Computed values

ZrCrCN (P3m1, no. 156)
functional: PBEsol
volume: 10.6 Å3/atom

AgCu6 (C2/m, no. 12)
functional: r2SCAN
volume: 12.3 Å3/atom

Ta3Nb2Si2C3 (Imm2, no. 44)
functional: PBEsol
volume: 13.2 Å3/atom

ordered CdSe0.75S0.25 (Cm, no. 8)
functional: PBEsol
volume: 27.8 Å3/atom

ordered KCl0.6Br0.4 (C2/m, no. 12)
functional: PET-MAD-S 1.6 (machine-learned potential)
volume: 33.0 Å3/atom

tetragonal TlInTe2 (I4/mcm, no. 140)
functional: MS2
volume: 31.8 Å3/atom
expt.: volume 32.28 Å³/atom (diffraction)

MgScPtSi (P63mc)
functional: PBEsol
volume: 17.3 Å3/atom

scheelite ZrGeO4
functional: PBEsol
volume: 10.4 Å3/atom
expt.: volume 10.41 Å³/atom (diffraction)

rock-salt AlP (Fm-3m)
functional: GFN1-xTB (tight binding)
volume: 17.3 Å3/atom

CaNiGeH (P4/nmm)
functional: PBE
volume: 15.6 Å3/atom
expt.: volume 15.56 Å³/atom (diffraction)

ZnCdSi2O6 (Cm, no. 8)
functional: MACE-MPA-0 (machine-learned potential)
volume: 10.0 Å3/atom

Y4Sb2S3 (P-6m2, no. 187)
functional: SevenNet-l3i5 (machine-learned potential)
volume: 27.9 Å3/atom

Y6Sc4InGaN12 (C2/m)
functional: MACE-MPA-0+D3(BJ) (machine-learned potential)
volume: 13.0 Å3/atom

ordered GaP0.5Sb0.5 (P-4m2, no. 115)
functional: PET-MAD-S 1.6 (machine-learned potential)
volume: 24.3 Å3/atom

HgCdSTe (R3m, no. 160)
functional: PBE
volume: 31.1 Å3/atom

Ta2NbVO10 (Pm)
functional: CHGNet 0.3.0 (machine-learned potential)
volume: 13.9 Å3/atom

ordered Rb0.5Na0.5F (P4/mmm, no. 123)
functional: PET-MAD-S 1.6 (machine-learned potential)
volume: 18.6 Å3/atom

Ge5C (P3m1, no. 156)
functional: r2SCAN
volume: 19.2 Å3/atom

wolframite-type ScTaO4 (P2/c)
functional: PET-OMAD-S (machine-learned potential)
volume: 11.5 Å3/atom

PdAuSn8 (C222, no. 21)
functional: PET-OMat-S (machine-learned potential)
volume: 25.7 Å3/atom

SrSnO3 (Imma)
functional: PBE
volume: 13.7 Å3/atom
expt.: SrSnO3 (Pnma): volume 13.07 Å³/atom (diffraction)

TaNb2C3 (R32)
functional: PBEsol
volume: 11.3 Å3/atom

ordered Mg0.4Zn0.6Te (R3m, no. 160)
functional: PET-OMat-S (machine-learned potential)
volume: 31.5 Å3/atom

Cu2SeSO8 (Amm2, no. 38)
functional: MACE-MPA-0 (machine-learned potential)
volume: 12.5 Å3/atom

ScGaAlN3 (Imm2, no. 44)
functional: PET-OMAD-S (machine-learned potential)
volume: 9.7 Å3/atom

MgCdCr4Se8 (F-43m)
functional: MACE-MPA-0 (machine-learned potential)
volume: 22.7 Å3/atom

Ni2AuSn (Fm-3m)
functional: PBE
volume: 14.9 Å3/atom

In2O3 (Pbcn, no. 60)
functional: r2SCAN
volume: 12.3 Å3/atom
expt.: In2O3 (R-3c): volume 12.61 Å³/atom (diffraction)

ordered In0.5Al0.5Sb (R3m, no. 160)
functional: PBEsol
volume: 31.9 Å3/atom

ZrTiN2 (Pmmn)
functional: MACE-MPA-0 (machine-learned potential)
volume: 11.0 Å3/atom

rhombohedral Bi2Se3 (R-3m, no. 166)
functional: PBE+D3(BJ)
volume: 28.1 Å3/atom
expt.: volume 28.38 Å³/atom (diffraction)

Cs2PtI6 (Fm-3m)
functional: r2SCAN
volume: 43.0 Å3/atom
expt.: volume 40.73 Å³/atom (diffraction)